Computed values

Mobile electrons in antiperovskite BiMg3N was studied in r2SCAN + SOC (remark: The undoped crystal's own electrons and holes change the coefficient by 10 μV/K or more up to 10¹⁸ per cm³ at 900 K, and the second set's often at heavier doping and lower temperature too. Those values hang on the gap, and on giving electrons and holes the same relaxation time. r2SCAN usually makes a gap too narrow. HSE06 gives these bands a gap of 0.80 eV), where its highest power factor over relaxation time (with a coefficient of at least 100 microvolt per K, 300 K) equals 6.0 ×10¹⁰ W/(m K² s), its highest power factor over relaxation time (with a coefficient of at least 100 microvolt per K, 600 K) equals 21 ×10¹⁰ W/(m K² s) and its highest power factor over relaxation time (with a coefficient of at least 100 microvolt per K, 900 K) equals 56 ×10¹⁰ W/(m K² s).

Within r2SCAN+rVV10, KSbSn (space group P63mc, No. 186) (600 K) is found to have a frequency below which heat is carried (50%) of 34 cm-1 and a frequency below which heat is carried (90%) of 60 cm-1.

Cl9Fe2Fr3 (space group P63/mmc, No. 194) was studied in r2SCAN+U+rVV10 (remark: without LO-TO splitting), where its highest zone-center phonon frequency equals 330 cm⁻¹.

NbIrSe4 (space group Cm) was studied in r2SCAN+rVV10 and r2SCAN, where its elastic constant (C44) equals 45.4 GPa, its elastic constant (C55) equals 15.4 GPa, its elastic constant (C66) equals 25.3 GPa, its elastic constant (C15) equals -0.5 GPa, its elastic constant (C25) equals -9.6 GPa and its elastic constant (C35) equals -37.8 GPa.

AgCl3Rb2 (space group Pnma, No. 62) was studied in r2SCAN+rVV10, where its rms displacement along one axis at 0 K (Rb) equals 0.055 Å, its rms displacement along one axis at 0 K (Ag) equals 0.056 Å and its rms displacement along one axis at 0 K (Cl) equals 0.066 Å.

Within r2SCAN+rVV10, SnSeS (space group C2/m) (at 600 K) is found to have a lattice thermal conductivity within one 100 nm grain (a) of 0.58 W/(m K), a lattice thermal conductivity within one 100 nm grain (b) of 4.0 W/(m K) and a lattice thermal conductivity within one 100 nm grain (c) of 4.0 W/(m K).

Within r2SCAN, rock-salt GaN (space group Fm-3m) (remark: without LO-TO splitting) is found to have a highest zone-center phonon frequency of 251 cm⁻¹. In the lab, GaN (F-43m) shows a highest zone-centre phonon of 552 cm⁻¹.

O10Sc2Se2Te (space group P21/c, No. 14) (300 K) was studied in r2SCAN, where its lattice thermal conductivity equals 1.1 W/(m K), its isotopically pure lattice thermal conductivity equals 1.1 W/(m K), its lattice thermal conductivity in 100 nm grains equals 1.0 W/(m K), its lattice thermal diffusivity equals 0.53 mm²/s, its isochoric heat capacity equals 2.08 MJ/(m³ K) and its heat capacity weighted anharmonic linewidth percent of frequency equals 4.2.